* Ca$_2$InCl$_5$ [Cmcm, no. 63]: HSE06 theoretical band gap 4.4 eV
* Ag$_2$ZnSiSe$_4$ [I$\bar{4}$, no. 82]: HSE06+D3 theoretical band gap 2.1 eV
* Ca$_8$Zn$_4$Ge$_5$Si$_3$O$_{28}$ [P1, no. 1]: HSE06 theoretical band gap 5.3 eV
* YBrF$_2$ [P2$_1$/m, no. 11]: HSE06 theoretical band gap 5.4 eV
* AgGaSnTe$_4$ [I$\bar{4}$, no. 82]: HSE06 theoretical band gap 1.2 eV
* NdOCl [P4/nmm]: HSE06 (remark: 4f levels left out) theoretical band gap 6.0 eV; vs measured: NdOCl (P4/nmm): band gap = 4.57 eV (nanostructure)
* Zn3BeO4 [I-42m]: HSE06 theoretical band gap 3.4 eV
* Cu2CdSnSeS3 [Cm]: HSE06+D3 theoretical band gap 1.2 eV
* Ti$_4$InN$_2$ [Cmcm, no. 63]: HSE06 theoretical band gap 0.0 eV
* SnTe2 [P-3m1]: HSE06 theoretical band gap 0.0 eV
* CuAu-ordered GaAlAs2 [P-4m2]: HSE06 theoretical band gap 1.8 eV
* SnC$_6$P$_2$H$_{18}$Cl$_4$ [P2$_1$/c, no. 14]: HSE06 theoretical band gap 4.4 eV
* Fe$_3$Sb$_2$O$_4$Br$_4$ [Cmce, no. 64]: HSE06 theoretical band gap 2.7 eV
* Y$_2$ZnS$_4$ [Pnma, no. 62]: r2SCAN theoretical band gap 2.8 eV
* K$_4$TeO$_5$ [I4, no. 79]: evGW0 theoretical band gap 5.0 eV
* Ca$_6$Si$_2$O [P2$_1$/c, no. 14]: HSE06 theoretical band gap 0.8 eV
* Ba$_2$TaO$_5$ [Pnma, no. 62]: HSE06 theoretical band gap 2.2 eV
* NdPt$_3$B [P4mm, no. 99]: r2SCAN (remark: 4f levels left out) theoretical band gap 0.0 eV
* Sr$_7$W$_4$O$_{19}$ [C2/m, no. 12]: HSE06 theoretical band gap 4.3 eV
* YRhIn$_5$ [P4/mmm, no. 123]: r2SCAN theoretical band gap 0.0 eV
* Pd$_2$Be [I4/mmm, no. 139]: r2SCAN theoretical band gap 0.0 eV
* BaGaAlSe$_4$ [P4/nbm, no. 125]: HSE06 theoretical band gap 2.9 eV
* NiBi3 [Im-3]: r2SCAN+rVV10 theoretical band gap 0.0 eV; vs measured: NiBi3 (Pnma): band gap = 0 eV (a metal, no gap)
* MgCd$_3$S$_4$ [P$\bar{4}$3m, no. 215]: DD-r2SCANH with spin-orbit coupling theoretical band gap 3.3 eV
* CaZrSi$_2$O$_7$ [C2, no. 5]: HSE06 theoretical band gap 6.6 eV
* Pb5Bi2Te8 [P-3m1]: HSE06 theoretical band gap 0.9 eV
* Fe$_5$Ni$_6$Ga [Immm, no. 71]: r2SCAN theoretical band gap 0.0 eV
* CdZnSeS [R3m]: HSE06+D3 theoretical band gap 2.3 eV; vs measured: Cd0.5Zn0.5S0.5Se0.5 (wurtzite, P63mc): band gap = 2.43 eV (film, 300 K, optical transmission)
* marcasite-type RuAs2 [Pnnm], permittivity: HSE06: an optimally tuned hybrid with spin-orbit coupling and HSE06's permittivity theoretical band gap 0.7 eV; vs measured: band gap = 0.69 eV (powder, temperature-dependent resistivity)
* Sr7Ag8Be(AsO4)8 [P1]: HSE06 theoretical band gap 3.2 eV
* Sm$_2$Mn$_2$O$_7$ [Fd$\bar{3}$m, no. 227]: HSE06 (remark: 4f levels left out) theoretical band gap 2.5 eV
* tristrontium aluminate (Sr$_3$Al$_2$O$_6$) [R3, no. 146]: r2SCAN theoretical band gap 4.1 eV; vs measured: Sr3Al2O6 (Pa-3): band gap = 6.3 eV